Computed values

Calculations on Ni in Fm-3m (-2.25% uniaxial strain along [110]) with PBEsol yield a density of 9.474 g/cm³, a mean distance to the nearest neighbour of 2.395 Å, a shortest distance from Ni to its first shell of neighbours of 2.395 Å, a longest distance from Ni to its first shell of neighbours of 2.451 Å and a mean transverse strain of 0.623 %. In the lab, unstrained Ni (Fm-3m) shows a density of 8.8 g/cm³.
Calculations on As2Si3O9 in P63/m, #176 with PBE+D3(BJ) yield a density of 3.324 g/cm³, a mean distance to the nearest neighbour of 1.660 Å, a lattice constant a of 6.832 Å, a lattice constant c of 9.345 Å and a mean distance from the As site to its 3 nearest neighbours of 1.825 Å.
Calculations on NbAlAs2 in P3m1, #156 (at 12 GPa) with PBEsol yield a density of 6.389 g/cm³, a mean distance to the nearest neighbour of 2.419 Å and a mean distance from the As site to its 4 nearest neighbours of 2.466 Å.
With PBEsol, we obtain for CuNbO3 in R-3c, #167 a density of 6.224 g/cm³, a mean distance to the nearest neighbour of 1.964 Å, a lattice constant a of 5.148 Å, a lattice constant c of 14.26 Å and a mean distance from the Cu site to its 3 nearest neighbours of 1.954 Å.
Calculations on ordered Ge0.75Sn0.25 in P3m1, #156 with PBE yield a density of 5.200 g/cm³, a mean distance to the nearest neighbour of 2.551 Å, a lattice constant a of 4.219 Å, a lattice constant c of 6.974 Å and a mean distance from the Sn site to its 4 nearest neighbours of 2.643 Å.
Calculations on Al2SeS in R3m with r²SCAN+D3(BJ) yield a density of 2.951 g/cm³, a mean distance to the nearest neighbour of 2.373 Å, a lattice constant a of 3.647 Å and a mean distance from the Al site to its 4 nearest neighbours of 2.423 Å.
Calculations on InBN2 in P-6m2, #187 with r²SCAN+rVV10 yield a density of 5.459 g/cm³, a mean distance to the nearest neighbour of 1.898 Å, a lattice constant a of 3.288 Å, a lattice constant c of 4.992 Å and a mean distance from the In site to its 3 nearest neighbours of 1.898 Å.
Calculations on wurtzite MgS in P63mc with r2SCAN yield a density of 2.073 g/cm³, a mean distance to the nearest neighbour of 2.446 Å, a lattice constant a of 4.022 Å, a lattice constant c of 6.446 Å and a mean distance from the Mg site to its 4 nearest neighbours of 2.448 Å. Experiment gives MgS (Fm-3m) a density of 2.7 g/cm³.
With PBEsol, we obtain for α-Sr2CrO4 in I4/mmm, #139 a density of 5.489 g/cm³, a mean distance to the nearest neighbour of 2.072 Å, a lattice constant a of 3.751 Å, a lattice constant c of 12.52 Å and a mean distance from the Cr site to its 6 nearest neighbours of 1.906 Å. Experiment gives it a = 3.819, c = 12.505 Å (powder XRD).
Calculations on GeSi9 in I-4m2 with PBEsol yield a density of 2.667 g/cm³, a mean distance to the nearest neighbour of 2.357 Å, a lattice constant a of 3.856 Å, a lattice constant c of 27.25 Å and a mean distance from the Ge site to its 4 nearest neighbours of 2.385 Å.
With PBEsol, we obtain for InScO3 in P63/mmc, #194 a density of 5.398 g/cm³, a mean distance to the nearest neighbour of 2.082 Å, a lattice constant a of 3.431 Å, a lattice constant c of 12.54 Å and a mean distance from the Sc site to its 5 nearest neighbours of 2.032 Å.
With PBE+D3(BJ), we obtain for NbSSe in P-6m2, #187 (P-6m2 order with 5% unlike pairs) a density of 5.683 g/cm³, a mean distance to the nearest neighbour of 2.516 Å, a lattice constant a of 3.363 Å and a lattice constant c of 24.34 Å.